Computed values

| crystal | symmetry | case | expt. | functional | remark | result |
|---|---|---|---|---|---|---|
| PbHg2ZnTe4 | Amm2 | - | - | PBE | doubtful: it includes the strain energy of another functional's geometry | total energy with respect to the Pmm2-ordered phase 23.23 meV per atom |
| CdHgSe2 | R3m | - | - | PET-OMat-S (machine-learned potential) | - | lowest Γ-point phonon frequency excluding acoustic modes (imaginary reported as negative) 26.86 cm⁻¹ |
| B2 CoAl | Pm-3m | -1% biaxial strain in the (001) plane | - | LDA | - | DOS within ~0.2 eV of EF 0.398 states/eV per atom; mean magnitude of the group velocity on the Fermi surface 3.412 10⁵ m/s; strain energy per atom 2.475 meV per atom; average in-plane stress (tensile positive) -3.540 GPa |
| HfTi2VO8 | P2 | - | - | PET-OMat-S (machine-learned potential) | without LO-TO splitting | highest-frequency Γ mode without LO–TO splitting 796 cm⁻¹ |
| Li₇TaO₆ | R3, No. 146 | (0001) biaxial strain, ε = +1.5% | - | PBE | - | unit-cell edge length a 5.656 angstrom; c-axis length 14.56 angstrom; crystallographic density Dx 4.019 g/cc; average nearest-neighbour interatomic distance 1.956 angstrom; distance from tantalum to the closest atom in its first coordination shell 1.999 angstrom; largest Ta–ligand distance in the first coordination shell 2.054 angstrom |
| NaCrSe₂ | C2/m, No. 12 | - | NaCrSe2 (R-3m): saturation moment per atom = 0.75 μB (single crystal, in a saturating field, 2 K, SQUID magnetometry) | HSE03 | not the ground state | total magnetic moment per atom 0.00 μ_B/atom |
| Ni₃Pb₂S₂ | R3̄m, No. 166 | (0001) biaxial strain, ε = -2% | - | vdW-DF2 | - | strain energy per atom 4.466 meV per atom; average in-plane stress (tensile positive) -1.448 GPa |
| tetragonal PbTiO₃ | P4mm, No. 99 | in the BaTiO₃ lattice | - | HSEsol | - | computed band gap 3.08 eV |
| ZrTi₂N₃ | P3̄m1, No. 164 | P3̄m1 configuration, 17% heteroatomic pairs | - | PBEsol | - | V/N 10.1 Å³/atom |
| ordered RuGe₀.₂₅Si₀.₇₅ | R3, No. 146 | (0001) biaxial strain, ε = -2% | - | PET-OMAD-S (machine-learned potential) | - | lowest Γ-point phonon frequency excluding acoustic modes (imaginary reported as negative) 128.6 cm⁻¹ |
| ordered Mg₀.₅Hg₀.₅I₂ | P4̄m2, No. 115 | - | - | PBE+D3(BJ) | - | formation energy from the elements -0.95 eV per atom |
| TiSiO₄ | F4̄3m, No. 216 | in the SnSiO₄ lattice | - | LDA | - | VRH Poisson's ratio 0.346; polycrystalline longitudinal sound velocity 8.556 km/s; transverse acoustic velocity vT in polycrystalline form 4.154 km/s; elastic Debye temperature θD 499.6 K |